| formula | symmetry | system | functional | volume per atom [A^3/atom] | lab value |
|---|---|---|---|---|---|
| ordered In0.25Ga0.75Se0.75S0.25 | P3m1, No. 156 | - | r²SCAN+rVV10 | 25 | - |
| ordered InP0.2As0.4Sb0.4 | Cm, No. 8 | -3.6% biaxial strain in the (010) plane | GGA-PBEsol | 29 | - |
| CdHgZnSe3 | C2221, No. 20 | - | GGA-PBEsol | 26 | - |
| PbSiP2 | P3m1, No. 156 | +0.8% biaxial strain in the (0001) plane | PBE+D3(BJ) | 26 | - |
| fluorite-type LuH2 | Fm-3m | -1% biaxial strain in the (111) plane | r2SCAN meta-GGA | 10 | unstrained LuH2 (Fm-3m): volume = 10.62 Å³/atom (diffraction) |
| cadmium(II) oxide | Fm-3m, No. 225 | +0.8% uniaxial strain along [110] | GGA-PBE | 14 | unstrained CdO (Fm-3m): volume = 12.94 Å³/atom (diffraction) |
| InGaO3 | R3c | +1.5% biaxial strain in the (11-20) plane | PW91 | 12 | unstrained InGaO3 (P63/mmc): volume = 11.42 Å³/atom (diffraction) |
| MgPbO2 | Amm2 | -0.5% biaxial strain in the (010) plane | GGA-PBEsol | 14 | - |
| TiFeO4 | C222, No. 21 | -1.5% uniaxial strain along [110] | PET-OMat-S (machine-learned potential) | 12 | - |
| ScGaO3 | R32, No. 155 | at 8 GPa | GGA-PBE | 11 | - |
| simple cubic elemental bismuth | - | - | DFT-LDA | 33 | Bi (R-3m): volume = 35.07 Å³/atom (78 K, diffraction) |
| PtPdSi2 | Pmn21, No. 31 | at 12 GPa | GGA-PBE | 14 | - |
| Cs2CoTi2O6 | C2221 | - | PBE+U | 20 | - |
| YInF6 | P4/mmm, No. 123 | +1.5% biaxial strain in the (110) plane | DFT-LDA | 19 | - |
| Pt3Hg3Ga2 | Pmm2 | - | GGA-PBEsol | 18 | - |
| BaSrZr2Se6 | P-6m2 | - | GGA-PBEsol | 27 | - |
| CSi5 | I-4m2 | - | PET-OMat-S (machine-learned potential) | 17 | - |
| K2S | Fm-3m | - | WC | 33 | volume = 33.65 Å³/atom (diffraction) |
| HgCuO | Cmme, No. 67 | - | GGA-PBEsol | 18 | - |
| PbZrO2Se | P4/mmm | at 7.5 GPa | MACE-MPA-0 (machine-learned potential) | 18 | - |
| Mn3Sn | P63/mmc, No. 194 | - | PET-OMat-S (machine-learned potential) | 14 | volume = 15.77 Å³/atom (diffraction) |
| bismuth tribromide | P-31m, No. 162 | - | PBE+D3 | 36 | BiBr3 (C2/m): volume = 36.37 Å³/atom (diffraction) |
| Bi2Sr2MgCu2O8 | I4/mmm, No. 139 | at 1.5 GPa | PBE+D3 | 14 | - |
| PbSiS4 | I-4, No. 82 | - | PET-OMAD-S (machine-learned potential) | 26 | - |